DFT results

MgAl2GeN4 in I-42m, pH: 7 by a Pourbaix diagram (r2SCAN, with tabulated energies of ions and oxides) => Pourbaix decomposition energy at pH 7 and 1.23 V 2.94 eV atom⁻¹, proportion of atoms other than O and H forming aqueous or gaseous species at 1.23 V and pH 7 62 %, Pilling–Bedworth ratio for the O-containing solids formed at pH 7 and 1.23 V 1.1
monoclinic calcium gallate, pH: 7 by a Pourbaix diagram (r2SCAN, with tabulated energies of ions and oxides) => Pourbaix decomposition energy at pH 7 and 1.23 V 0.16 eV atom⁻¹, proportion of atoms other than O and H forming aqueous or gaseous species at 1.23 V and pH 7 33 %, Pilling–Bedworth ratio for the O-containing solids formed at pH 7 and 1.23 V 0.6
ZnGaAlO$_4$ in Imma, no. 74, pH: 7 by a Pourbaix diagram (r2SCAN, with tabulated energies of ions and oxides) => Pourbaix decomposition energy at pH 7 and 1.23 V 0.01 eV atom⁻¹, proportion of atoms other than O and H forming aqueous or gaseous species at 1.23 V and pH 7 0.00 %, Pilling–Bedworth ratio for the O-containing solids formed at pH 7 and 1.23 V 1.0
TiGeO$_4$ in Cmmm, no. 65, pH: 7 by a Pourbaix diagram (r2SCAN, with tabulated energies of ions and oxides) => Pourbaix decomposition energy at pH 7 and 1.23 V 0.02 eV atom⁻¹, proportion of atoms other than O and H forming aqueous or gaseous species at 1.23 V and pH 7 50 %, Pilling–Bedworth ratio for the O-containing solids formed at pH 7 and 1.23 V 0.5
Y$_2$Ge$_5$ in Pmmn, no. 59, pH: 7 by a Pourbaix diagram (r2SCAN, with tabulated energies of ions and oxides) => Pourbaix decomposition energy at pH 7 and 1.23 V 6.19 eV atom⁻¹, proportion of atoms other than O and H forming aqueous or gaseous species at 1.23 V and pH 7 43 %, Pilling–Bedworth ratio for the O-containing solids formed at pH 7 and 1.23 V 0.8
Sr$_{12}$HgCo$_5$Si$_{12}$O$_{42}$ in P1, no. 1, pH: 7 by a Pourbaix diagram (r2SCAN+U, with tabulated energies of ions and oxides) => Pourbaix decomposition energy at pH 7 and 1.23 V 0.17 eV atom⁻¹, proportion of atoms other than O and H forming aqueous or gaseous species at 1.23 V and pH 7 83 %, Pilling–Bedworth ratio for the O-containing solids formed at pH 7 and 1.23 V 0.1
strontium yttrium oxide in Pnma, no. 62, pH: 7 by a Pourbaix diagram (r2SCAN, with tabulated energies of ions and oxides) => Pourbaix decomposition energy at pH 7 and 1.23 V 0.42 eV atom⁻¹, proportion of atoms other than O and H forming aqueous or gaseous species at 1.23 V and pH 7 100 %, Pilling–Bedworth ratio for the O-containing solids formed at pH 7 and 1.23 V 0.0
tribarium silicate in I4/mcm, no. 140, pH: 7 by a Pourbaix diagram (r2SCAN, with tabulated energies of ions and oxides) => Pourbaix decomposition energy at pH 7 and 1.23 V 0.50 eV atom⁻¹, proportion of atoms other than O and H forming aqueous or gaseous species at 1.23 V and pH 7 100 %, Pilling–Bedworth ratio for the O-containing solids formed at pH 7 and 1.23 V 0.0